Calculations on C32H34N2O2S2 in No. 2 with PET-OMat-S+D3(BJ) (machine-learned potential) yield a lowest optical phonon at the zone centre (negative if imaginary) of 36.64 cm⁻¹.

With DFT (PBEsol), we obtain for Se4 Sn1 Ta2 in No. 12 a mean distance from the Sn site to its 6 nearest neighbours of 2.984 Å.

With HSE06 hybrid DFT, we obtain for Au1 Ba1 P1 in No. 119 (constrained to the SrAuP lattice) a theoretical band gap of 0.0 eV.

With SCAN, we obtain for Ge2 Nb1 Si2 W1 in No. 12 (P = 5 GPa) a density of states within about 0.2 eV of the Fermi level of 0.246 states/eV per atom.

Calculations on Li1 O6 Ti2 Y1 in No. 146 (-0.5% uniaxial strain parallel to [11-20]) with r2SCAN meta-GGA (remark: doubtful) yield a hole mass (harmonic mean over directions) of 6.032 m_e.

Calculations on a 2D slab of Am1 Br1 O1 with LDA+U+SOC yield a magnetic moment of 1.9 μB/atom.

Calculations on C4 Si1 Tl4 in No. 186 with DFT (PBEsol) yield an elastic constant C33 of 119.0 GPa, an elastic constant C44 of 20.00 GPa, a Poisson's ratio (Hill average) of 0.355, a longitudinal speed of sound in a polycrystal of 3.546 km/s, a transverse speed of sound in a polycrystal of 1.683 km/s and an elastic Debye temperature of 219.2 K.

Calculations on wurtz-stannite Cu2ZnSiS4 with mBJ yield a theoretical band gap of 2.1 eV. Measurements on it find a band gap of 2.94 eV (orthorhombic, wurtzite-derived).

With PET-OMat-S (machine-learned potential), we obtain for Co1 Ru1 Si3 V1 in No. 25 a lowest optical phonon at the zone centre (negative if imaginary) of 150.9 cm⁻¹.

Calculations on Se1 Ti1 in No. 62 (+0.8% uniaxial strain parallel to [001]) with PET-OMat-S (machine-learned potential) yield an energy relative to the unstrained cell of 0.369 meV/atom and a uniaxial stress, positive in tension of 0.887 GPa.

With DFT (PBEsol), we obtain for Ni8 Zn1 in No. 139 a density of states within about 0.2 eV of the Fermi level of 1.553 states/eV per atom, a spin polarisation near the Fermi level of -69.19 %, a shear modulus (Hill average) of 96.95 GPa, a Young's modulus (Hill average) of 253.1 GPa, an elastic constant C11 of 373.8 GPa and an elastic constant C12 of 97.56 GPa.

With HSE06 hybrid DFT, we obtain for O8 V1 W3 in No. 71 (-1.2% uniaxial strain parallel to [001]) a theoretical band gap of 0.0 eV.

With r2SCAN meta-GGA, we obtain for Ga1 Mn5 in No. 65 (+0.5% (001) biaxial strain) (remark: doubtful) a magnetic moment of 0.4 μB/atom.

Calculations on Cd5 Sc4 Zr1 in No. 123 (constrained to the Sc4ZrZn5 lattice) with DFT (PBEsol) yield a bulk modulus of 156 GPa.

With PET-OMat-S (machine-learned potential), we obtain for L12 Mn3Ge a bulk modulus of 165 GPa. Experiment gives Mn3Ge (hexagonal kagome, antiferromagnetic, P63/mmc) a bulk modulus of 65.9 GPa (single crystal, 300 K, resonant ultrasound spectroscopy).

With DFT-LDA, we obtain for Br3 K2 Tl1 in No. 71 a theoretical smallest direct gap of 3.437 eV.

With DFT (PBEsol), we obtain for Re8Ge in I4/mmm an elastic constant C33 of 466.9 GPa, an elastic constant C44 of 181.2 GPa, a Poisson's ratio (Hill average) of 0.341, a longitudinal speed of sound in a polycrystal of 4.854 km/s, a transverse speed of sound in a polycrystal of 2.383 km/s and an elastic Debye temperature of 325.4 K.

Calculations on Co1 Li4 S7 Sn2 in No. 5 with mBEEF (remark: doubtful) yield a hole mass (harmonic mean over directions) of 4.181 m_e.

With MACE-MPA-0 (machine-learned potential), we obtain for InGa6Sb7 in R3m (remark: without LO-TO splitting) a highest zone-center phonon of 198 cm-1.

With r2SCAN meta-GGA, we obtain for As2 La1 Na3 in No. 164 a median energy of the optical transitions of 3.454 eV.

With DFT (PBEsol), we obtain for As1 B3 In1 Sb3 in No. 25 a density of states within about 0.2 eV of the Fermi level of 0.259 states/eV per atom.

Calculations on CdHgZnS3 in P3m1 with Stillinger-Weber (force field) yield a shear modulus (Hill average) of 33.75 GPa, a Young's modulus (Hill average) of 88.48 GPa, an elastic constant C11 of 127.9 GPa, an elastic constant C12 of 53.28 GPa, an elastic constant C13 of 51.95 GPa and an elastic constant C33 of 131.0 GPa.

With SCAN, we obtain for Lu2CN2O2 in P63/mmc (on the lattice of In2CN2O2) an electron effective mass of 0.65 m_e.

Calculations on Sn2 Y1 in No. 63 with DFT-LDA yield a density of states within about 0.2 eV of the Fermi level of 0.425 states/eV per atom.

With DFT (PBEsol), we obtain for F6 Sr1 V1 in No. 166 (AFM, alternating (10-11) planes) a density of 4.144 g/cm³ and a mean distance to the nearest neighbour of 1.945 Å.

With DFT (PBEsol), we obtain for Sc5PSe4 in I4/m (+1.6% uniaxial strain along [100], other dimensions held) a density of states within about 0.2 eV of the Fermi level of 0.515 states/eV per atom, an energy relative to the unstrained cell of 2.484 meV/atom and a uniaxial stress, positive in tension of 2.551 GPa.

Calculations on Fe1 Ni1 Pt2 in No. 139 with TM (remark: doubtful: it includes the strain energy of another functional's geometry) yield a formation energy of -0.2 eV/atom.

With HSE06 hybrid DFT, we obtain for O3 Pb1 Zn1 in No. 148 a density of 8.707 g/cm³ and a mean distance to the nearest neighbour of 2.067 Å.

Calculations on In1 Mg4 Pd3 in No. 123 with SCAN+rVV10 (remark: doubtful: it includes the strain energy of another functional's geometry) yield a formation energy of -0.6 eV/atom.

With DFT-LDA, we obtain for CrIr7 in Fm-3m (+3% biaxial strain in the (111) plane, other dimensions held) (remark: doubtful) a magnetocrystalline anisotropy (positive for an easy axis) of 0.019 meV/atom.

With PET-OMat-S (machine-learned potential), we obtain for Ca1 Rh5 in No. 191 (remark: without LO-TO splitting) a highest zone-center phonon of 245 cm-1.

Calculations on V6Ga2C in I4/mmm (+1.5% biaxial strain in the (100) plane, other dimensions held) with DFT (PBEsol) yield a density of states within about 0.2 eV of the Fermi level of 0.845 states/eV per atom, an energy relative to the unstrained cell of 6.136 meV/atom and a mean in-plane stress, positive in tension of 5.564 GPa.